Simulation summary

Compound	Symmetry	Case	Functional	Remark	Mean atomic volume [Å³ per atom]	expt.
PbAg2SiS3Se	P1	-	AM05	-	22.7	-
B2 IrAl	Pm-3m	-	MACE-MPA-0 (machine-learned potential)	-	13.6	-
InSc2Zr	P4/mmm	-	r2SCAN meta-GGA	-	23.1	-
Li4SrN2	I41/amd	-	PET-OMAD-S (machine-learned potential)	-	13.7	-
TaAg2Cu3	P4mm	at 8 GPa	EAM (force field)	doubtful: it relaxed to a cell whose proportions differ from the given one's by over 8%	13.9	-
Ge5HfN8	R-3m	-	DFT (PBEsol)	-	10.6	-
β-tin	-	-	vdW-DF3-opt2	-	27.8	volume 27.06 Å³/atom (298 K, diffraction)
CsCl-type RhIn	Pm-3m	-1% biaxial strain in the (001) plane	DFT (PBEsol)	-	16.3	unstrained RhIn (Pm-3m): volume 16.32 Å³/atom (diffraction)
Ga2AlAs3	P3m1	+3.6% biaxial strain in the (0001) plane	r2SCAN meta-GGA	-	24.2	-
In2BiSb	P-4m2	-	r2SCAN meta-GGA	-	36.9	-
Sr5MgN2Sb2	I4/mmm	-	HSE06 hybrid DFT	-	25.8	-
SrCaAu2Ga2	P-3m1	-	DFT (PBEsol)	-	22.5	-
CaAuAgGe2	I-4m2	-	HSE06 hybrid DFT	-	20.5	-
gallium phosphide	-	-	AFQMC	-	20.1	volume 20.24 Å³/atom (diffraction)
PbGe6Si	P3m1	-	r2SCAN meta-GGA	-	24.5	-
MnCo5Pt2	I4/mmm	-	MACE-MPA-0 (machine-learned potential)	-	12.5	-
CaIrN	P42/mmc	-	HISS	doubtful: it relaxed to a cell whose proportions differ from the given one's by over 8%	16.5	-
NbAgAu	P63/mmc	-	MACE-MPA-0 (machine-learned potential)	-	17.4	-
ordered TiS0.5Se1.5	Pm	-1.5% uniaxial strain along [100]	rVV10	-	21.6	-
CaZnP	C2/m	-	DFT (PBEsol)	-	20.5	-
LaCoIn5	P4/mmm	-	r2SCAN+rVV10	-	23.0	-
BaGaNbO5	C2/c	-	r2SCAN meta-GGA	-	14.5	-
RbIBr2	R-3m	-	r2SCAN meta-GGA	-	38.3	-
SnPb2O4	P1	+1.5% biaxial strain in the (001) plane	r2SCAN+rVV10	-	17.9	-
tantalum digermanide	P4/nmm	-	r2SCAN+SOC	-	16.9	TaGe2 (P6222): volume 15.79 Å³/atom (diffraction)
tantalum tetrafluoride	I4/mmm	-	DFT-LDA	-	12.0	-
barium hexafluorotitanate	Cmme	-	r2SCAN meta-GGA	-	13.8	-
PtTa2S4Se2	C2/m	-	rVV10	-	21.0	-
Au5Ag	Cmmm	+1% uniaxial strain along [010]	r2SCAN meta-GGA	-	17.5	-
Pt3TeS5	Cm	-	r2SCAN+D3(BJ)	-	19.8	-
CuPSe	Pmn21	-	r2SCAN meta-GGA	-	17.7	-
Ag2In2Se3S	Pm	-	HISS	-	27.4	-